{"formula": "GaAl3P4", "sg": "Cc", "xc": "r²SCAN", "volume [Å³ per atom]": 20.4}
{"formula": "BaSrF4", "sg": "R-3m", "xc": "GGA-PBEsol", "volume [Å³ per atom]": 17.6}
{"formula": "Sc3InAlN5", "sg": "C2/c", "xc": "PET-OMat-S (machine-learned potential)", "volume [Å³ per atom]": 11.2}
{"formula": "M'-yttrium tantalate", "case": "input structure: Pc, No. 7", "xc": "MACE-MPA-0 (machine-learned potential)", "volume [Å³ per atom]": 12.7, "experiment": "volume = 12.21 Å³/atom (diffraction)"}
{"formula": "YPt2Si2", "sg": "P4/nmm", "xc": "GGA-PBE", "volume [Å³ per atom]": 17.4}
{"formula": "β-magnesium pyrophosphate", "sg": "C2/m", "xc": "LAK", "volume [Å³ per atom]": 10.6, "experiment": "volume = 10.69 Å³/atom (diffraction)"}
{"formula": "SnGeO4", "sg": "P2_1/c", "xc": "rigid-ion Morse (force field)", "volume [Å³ per atom]": 10.0}
{"formula": "Zn4TeSSe2", "sg": "P3m1", "case": "biaxial ε∥ = -2%, (0001) plane", "xc": "DFT-LDA", "volume [Å³ per atom]": 21.3}
{"formula": "manganese(II) bromide", "sg": "C2/m", "xc": "rVV10", "volume [Å³ per atom]": 26.8}
{"formula": "Pd2Ni2GeSi3", "sg": "Pm", "xc": "GGA-PBE", "volume [Å³ per atom]": 14.1}
{"formula": "Ba2AgSb", "sg": "Fm-3m", "case": "biaxial ε∥ = +1.5%, (001) plane", "xc": "GGA-PBEsol", "volume [Å³ per atom]": 35.3}
{"formula": "Zn3GeO4", "sg": "Cm", "case": "at 3 GPa", "xc": "rev-vdW-DF2", "volume [Å³ per atom]": 12.1}
{"formula": "ScInAlN3", "sg": "P3m1", "xc": "optB88-vdW", "volume [Å³ per atom]": 11.1}
{"formula": "HfV3O8", "sg": "Pmmm", "case": "biaxial ε∥ = +3%, (001) plane", "xc": "GGA-PBEsol", "volume [Å³ per atom]": 11.0}
{"formula": "CeZn5", "sg": "P6/mmm", "case": "biaxial ε∥ = +2.4%, (11-20) plane", "xc": "PET-OMat-S (machine-learned potential)", "volume [Å³ per atom]": 18.4, "experiment": "unstrained CeZn5 (P6/mmm): volume = 18.21 Å³/atom (diffraction)"}
{"formula": "TiVO4", "sg": "Pc", "xc": "PET-OMat-S (machine-learned potential)", "volume [Å³ per atom]": 10.6}
{"formula": "MgNiCr4O8", "sg": "F-43m", "case": "biaxial ε∥ = +2.4%, (111) plane", "xc": "PET-OMat-S (machine-learned potential)", "volume [Å³ per atom]": 11.2}
{"formula": "cubic indium germanate", "case": "biaxial ε∥ = -1%, (001) plane", "xc": "PET-OMat-S (machine-learned potential)", "volume [Å³ per atom]": 10.8, "experiment": "unstrained In2Ge2O7 (C2/m): volume = 12.54 Å³/atom (diffraction)"}
{"formula": "Cu2TlSe2", "sg": "I4/mmm", "xc": "BLYP", "volume [Å³ per atom]": 24.7}
{"formula": "Co3Pd", "sg": "Imm2", "case": "biaxial ε∥ = -1.2%, (010) plane", "xc": "GGA-PBEsol", "volume [Å³ per atom]": 11.4}
{"formula": "LiYCu4", "sg": "F-43m", "case": "uniaxial [110] strain of -1.5%", "xc": "GGA-PBEsol", "volume [Å³ per atom]": 14.6}
{"formula": "ZrNbCN", "sg": "P4/mmm", "xc": "GGA-PBE", "volume [Å³ per atom]": 11.7}
{"formula": "Sn2CSi", "sg": "P3m1", "case": "uniaxial [0001] strain of -1.2%", "xc": "PET-OMat-S (machine-learned potential)", "volume [Å³ per atom]": 21.9}
{"formula": "In2GeSiO7", "sg": "Cm", "xc": "MACE-MPA-0 (machine-learned potential)", "volume [Å³ per atom]": 12.9}